Stillinger-Weber (force field) gives CdZnS2 in P-4m2, #115 (+2.25% isotropic strain within the (001) plane) a mean atomic volume of 22.7 Å3/atom. PET-OMAD-S (machine-learned potential) predicts that NbP in F-43m has a mean atomic volume of 21.1 Å3/atom. PET-OMat-S+D3(BJ) (machine-learned potential) predicts that potassium chloride (P = 3 GPa) has a mean atomic volume of 27.3 Å3/atom. Measurements on KCl (Fm-3m) at ambient pressure find a volume of 30.94 Å³/atom (diffraction). DFT (PBEsol) gives LaAg2 in P6/mmm, #191 a mean atomic volume of 23.4 Å3/atom. r2SCAN meta-GGA gives In2NP in Pmn21, #31 a mean atomic volume of 20.1 Å3/atom. PET-OMAD-S (machine-learned potential) gives wurtzite boron arsenide a mean atomic volume of 13.7 Å3/atom. In experiments on BAs (F-43m), the volume is 13.63 Å³/atom (diffraction). MACE-MPA-0 (machine-learned potential) gives Ta3CP2 in Amm2, #38 (remark: doubtful: it relaxed to a cell whose proportions differ from the given one's by over 8%) a mean atomic volume of 14.8 Å3/atom. PBE+D4 gives 3C-silicon carbide in F-43m, #216 (-1.5% isotropic strain within the (110) plane) a mean atomic volume of 10.0 Å3/atom. Measurements on unstrained SiC (F-43m) find a volume of 10.35 Å³/atom (diffraction). DFT (PBE) predicts that WNb3Si4 in Pm, #6 has a mean atomic volume of 15.3 Å3/atom. r2SCAN+rVV10 predicts that GeBiSbTe4 in R-3m, #166 (P = 8 GPa) has a mean atomic volume of 27.5 Å3/atom. DFT (PBE) predicts that Cd5S2SeTe2 in I-4m2 (-1.2% uniaxial strain along [001]) has a mean atomic volume of 30.6 Å3/atom. DFT (PBEsol) predicts that KLaSn2O6 in P4/mmm, #123 has a mean atomic volume of 13.4 Å3/atom.